{"compound": "2H-Si0.5Ge0.5", "system": "biaxially strained by -2.4% in the (11-20) plane", "method": "DFT (PBEsol)", "strain energy [meV per atom]": 14.79, "average in-plane stress (tensile positive) [GPa]": -4.662}
{"compound": "IrAl3", "space_group": "P-6m2, no. 187", "method": "PET-OMAD-S (machine-learned potential)", "bulk elastic modulus [GPa]": 114}
{"compound": "ordered Ge0.5Si0.5O2", "space_group": "F-43m, no. 216", "system": "in the SnSiO4 lattice", "method": "DFT (PBE)", "avg. NN distance r_NN [Å]": 1.726, "mean distance between the germanium site and the 4 closest atoms [Å]": 1.838}
{"compound": "ordered Sn0.25Si0.75Se2", "space_group": "Pmmm, no. 47", "method": "DFT (PBEsol)", "average DOS within approximately ±0.4 eV of the Fermi level [states/eV per atom]": 0.328}
{"compound": "ZrSSe", "space_group": "P3m1, no. 156", "system": "uniaxial strain ε = +1.2% along [11-20]", "method": "optB88-vdW", "lowest zone-center optical phonon frequency (negative if imaginary) [cm^-1]": 108.7}
{"compound": "SrMn2F10", "space_group": "Pc, no. 7", "method": "PBE+U", "V/N [Å^3/atom]": 16.4}
{"compound": "Ag", "space_group": "Fm-3m", "method": "MACE-MPA-0 (machine-learned potential)", "Hill shear modulus [GPa]": 26.23, "polycrystalline Young's modulus (Hill) [GPa]": 71.14, "elastic stiffness constant C11 [GPa]": 100.3, "elastic stiffness constant C12 [GPa]": 73.50, "elastic stiffness constant C44 [GPa]": 40.98, "lab value": "shear modulus 28 GPa (approximate), Young's modulus 76 GPa (fcc), C11 124 GPa (fcc, 298 K), C12 93 GPa (cubic, single crystal, 298 K, adiabatic), C44 46.5 GPa (single crystal, 300 K)"}
{"compound": "ordered Ge2.5Si0.5N4", "space_group": "I-4, no. 82", "method": "r2SCAN+rVV10", "calculated band gap [eV]": 2.55}